First-principles data

Calculations on trigonal TiTaWCo₉ (space group P3m1) with PET-OMat-S (machine-learned potential) yield a bulk modulus of 218 GPa.
Calculations on TaW2Nb2 (space group I4/mmm) with MACE-MPA-0 (machine-learned potential) yield a bulk modulus of 252 GPa.
With MACE-MPA-0 (machine-learned potential), we obtain for L12 Pd₃Pt (cell parameters taken from Pd₃Fe) a bulk modulus of 222 GPa.
Experimentally, Sr (Fm-3m) has a bulk modulus of 12.2 GPa (compressibility). With DFT-r2SCAN, we obtain for hcp Sr (space group P6₃/mmc) a bulk modulus of 12 GPa.
With MACE-MPA-0 (machine-learned potential), we obtain for LiCu4BiO4 (space group C2) a bulk modulus of 50 GPa.
Calculations on trigonal MgCu₃S₂Se₂ (space group P3m1) with PET-MAD-S 1.6 (machine-learned potential) yield a bulk modulus of 74 GPa.
With MACE-MPA-0 (machine-learned potential), we obtain for tetragonal K₃Ru₂OBr₁₀ (space group I4/mmm) a bulk modulus of 14 GPa.
With PET-OMat-S (machine-learned potential), we obtain for orthorhombic Ni₃Cu₃Sb₂ (space group Pmm2) a bulk modulus of 133 GPa.
With DFT (LDA), we obtain for hexagonal W₂SeTe₃ (space group P6̄m2) a bulk modulus of 57 GPa.
With MACE-MPA-0 (machine-learned potential), we obtain for trigonal Ga₂AlP₂As (space group P3m1) (cell parameters taken from In₂AlP₂As) a bulk modulus of 33 GPa.
Calculations on HfSiC2 (space group P63mc) with PET-OMAD-S (machine-learned potential) yield a bulk modulus of 168 GPa.
Calculations on InAl4N5 (space group R-3m) with SevenNet-l3i5 (machine-learned potential) yield a bulk modulus of 259 GPa.
Experiment gives GaSb (F-43m) a bulk modulus of 58 GPa (zincblende, low-temperature limit). With PET-MAD-S 1.6 (machine-learned potential), we obtain for zinc-blende GaSb (space group F4̄3m) a bulk modulus of 49 GPa.
Measurements on ZrSiO4 (zircon, I41/amd) find a bulk modulus of 234 GPa (single crystal, 298 K, assumed K' of 4; data considered anomalous, high-pressure X-ray diffraction). With PBE+U, we obtain for cubic ZrSiO₄ (space group F4̄3m) a bulk modulus of 103 GPa.
Calculations on tetragonal SrCdAsF (space group P4/nmm) with SevenNet-l3i5 (machine-learned potential) yield a bulk modulus of 44 GPa.
Calculations on orthorhombic NbPF (space group Cmmm) with PET-MAD-S 1.6 (machine-learned potential) yield a bulk modulus of 128 GPa.
Calculations on Hg5MnSe2Te4 (space group Cm) with MACE-MPA-0 (machine-learned potential) yield a bulk modulus of 37 GPa.
With PET-OMat-S (machine-learned potential), we obtain for tetragonal BaMnPb₂ (space group I4/mmm) a bulk modulus of 25 GPa.
With DFT-PBEsol, we obtain for RbNbS3 (space group Amm2) a bulk modulus of 41 GPa.
With DFT-PBEsol, we obtain for trigonal GaAlN₂ (space group P3m1) a bulk modulus of 196 GPa.
Calculations on Sn2Si3C5 (space group R3m) with MACE-MPA-0 (machine-learned potential) yield a bulk modulus of 167 GPa.
With SevenNet-0 (machine-learned potential), we obtain for cubic Hg₃P₂ (space group Pn3̄m) a bulk modulus of 50 GPa.
Calculations on orthorhombic MoFeNi₂ (space group Pmmm) with MACE-MPA-0 (machine-learned potential) yield a bulk modulus of 194 GPa.
Calculations on monoclinic ScGa₄Al₃N₈ (space group Pm) with PET-OMat-S (machine-learned potential) yield a bulk modulus of 169 GPa.
Calculations on TiZrC2 (space group P4/mmm) (on the lattice of TiTaC2) with DFT-r2SCAN yield a bulk modulus of 339 GPa.
In the lab, unstrained MoN (hexagonal delta, P63mc) shows a bulk modulus of 335 GPa (powder, synchrotron XRD in diamond-anvil cell). With DFT-PBE, we obtain for MoN (space group P63/mmc) (on the lattice of NbN) a bulk modulus of 260 GPa.
With PET-OMat-S (machine-learned potential), we obtain for monoclinic Fe₃PdNi₂ (space group C2/m) a bulk modulus of 157 GPa.
With EAM (force field), we obtain for tetragonal Ta₂PtCu (space group P4/mmm) (remark: doubtful: it relaxed to a cell whose proportions differ from the given one's by over 8%) a bulk modulus of 168 GPa.
Calculations on rhombohedral TaWMo₃Cu (space group R3m) with MACE-MPA-0 (machine-learned potential) yield a bulk modulus of 243 GPa.
With GFN1-xTB (tight binding), we obtain for trigonal C₂Si (space group P3m1) a bulk modulus of 254 GPa.
Calculations on cubic Cs₃P (space group Fm3̄m) (under 2 GPa pressure) with r2SCAN+SOC yield a bulk modulus of 25 GPa.
Measurements on ScSb (Fm-3m) find a bulk modulus of 58 GPa (powder, synchrotron X-ray diffraction under pressure). With PET-OMAD-S (machine-learned potential), we obtain for rock-salt ScSb (space group Fm-3m) a bulk modulus of 68 GPa.